Q: What does PBE+D3(BJ) give for monoclinic BiSbSeTe2 (space group No. 8)?
A: The volume is 30.5 Å³/atom.

Task: estimate the PET-OMAD-S (machine-learned potential) result for tetragonal PdCoSi4 (space group No. 123) (+2.25% equibiaxial strain in (001)).
Answer: volume 14.2 Å³/atom

Task: estimate the PBE0 result for CdZn3Te4 (space group P3m1).
Answer: theoretical smallest direct gap 2.341 eV

Task: estimate the rigid-ion Morse (force field) result for orthorhombic Si2GeO6 (space group No. 21) (+1% equibiaxial strain in (100)).
Answer: volume 15.0 Å³/atom

Q: What does AM05 give for tetragonal K2CuFeH6 (space group No. 123)?
A: The density of states within about 0.2 eV of the Fermi level is 0.464 states/eV per atom, the spin polarisation near the Fermi level is -80.08 % and the largest spin moment on one atom is 1.982 μB.

Q: What does GLLB-SC give for trigonal ordered Sc0.5Ga0.5N (space group No. 156) (+1% equibiaxial strain in (11-20)) (remark: doubtful)?
A: The hole mass (harmonic mean over directions) is 1.126 m_e.

Task: estimate the PET-OMAD-S (machine-learned potential) result for monoclinic ordered Sc0.125Ga0.125Al0.75N (space group No. 6).
Answer: bulk modulus 187 GPa

Q: What does r2SCAN+rVV10 give for rhombohedral ordered InP0.5As0.5 (space group No. 160) ((0001)-plane biaxial strain: +2.4%, cell clamped out of plane) (remark: doubtful: the gap is so narrow that the bands may be crossed or inverted)?
A: The theoretical band gap is 0.05 eV.

Task: estimate the MACE-MPA-0 (machine-learned potential) result for tetragonal AlTiNbO6 (space group No. 102).
Answer: formation energy -2.98 eV/atom

Task: estimate the PBE result for monoclinic SnPbGa2P2As2 (space group No. 8).
Answer: density of states within about 0.4 eV of the Fermi level 0.334 states/eV per atom

Task: estimate the PBEsol result for Pb2Cd3S4Se (space group Imm2) (on the lattice of Pb2Zn3S4Se).
Answer: theoretical smallest direct gap 1.044 eV

Q: What does PBEsol give for rock-salt InN (space group Fm-3m)?
A: The density is 8.560 g/cm³, the mean distance to the nearest neighbour is 2.320 Å, the lattice constant a is 4.641 Å and the mean distance from the In site to its 6 nearest neighbours is 2.320 Å.
In the lab, InN (P63mc) shows a density of 6.89 g/cm³ (298 K, Archimedean displacement).

Task: estimate the r²SCAN result for cubic MnSe2 (manganese diselenide) (space group No. 227) (cell parameters taken from MnS2).
Answer: net magnetic moment 1.00 μB/atom
Measurements on MnSe2 (P-3m1) find a saturation moment per atom of 1.3 μB (monolayer, film, approximate, MBE-grown on GaSe-seeded GaAs).

Task: estimate the PET-OMAD-S (machine-learned potential) result for θ-Al2O3 (space group C2/m) (+0.5% uniaxial strain along [010]).
Answer: volume 9.5 Å³/atom
In the lab, unstrained Al2O3 (C2/m) shows a volume of 9.37 Å³/atom (diffraction).

Q: What does PBE0@PBE give for monoclinic ordered Hf0.5Zr0.5Se2 (space group No. 12) (+2.25% shear deformation between [010] and [001]) (remark: doubtful: the step to a band edge, which was taken from another method's bands, may not hold here)?
A: The theoretical band gap is 1.43 eV.

Q: What does PET-OMAD-S (machine-learned potential) give for orthorhombic ordered W0.75Mo0.25O3 (space group No. 25) (remark: without LO-TO splitting)?
A: The highest zone-center phonon frequency is 1012 cm-1.

Q: What does r²SCAN give for orthorhombic ordered FeAs0.5Sb0.5 (space group No. 38) (+3% equibiaxial strain in (001))?
A: The density of states within about 0.4 eV of the Fermi level is 0.713 states/eV per atom, the spin polarisation near the Fermi level is -38.42 % and the largest spin moment on one atom is 2.304 μB.

Task: estimate the PBEsol result for matlockite (PbFCl) (pressure: 4 GPa).
Answer: hole mass (harmonic mean over directions) 0.854 m_e

Task: estimate the HSE06@PBE result for trigonal ordered Mg0.5Cd0.5S (space group No. 156) (cell parameters taken from MgCdSe2).
Answer: theoretical band gap 2.36 eV

Q: What does PW91 give for monoclinic GeMgO2 (space group No. 11) (cell parameters taken from SnMgO2)?
A: The mean electron effective mass is 0.53 m_e.

Task: estimate the GFN1-xTB (tight binding) result for monoclinic ZrMoS4 (space group No. 10) (pressure: 4 GPa) (remark: doubtful: it relaxed to a cell whose proportions differ from the given one's by over 8%).
Answer: density of states within about 0.2 eV of the Fermi level 1.007 states/eV per atom

Task: estimate the PET-OMat-S (machine-learned potential) result for In2AsSb (space group P-4m2) (remark: without LO-TO splitting).
Answer: highest zone-center phonon frequency 185 cm-1

Task: estimate the LDA result for orthorhombic PbTiO3 (lead(II) titanate) (space group No. 38).
Answer: volume 12.0 Å³/atom
When PbTiO3 (P4mm) is measured, the volume is 12.62 Å³/atom (298 K, diffraction).

Q: What does PBEsol give for tetragonal LiMg14BiO16 (space group No. 123) ((001)-plane biaxial strain: +2%, cell clamped out of plane)?
A: The theoretical smallest direct gap is 2.426 eV.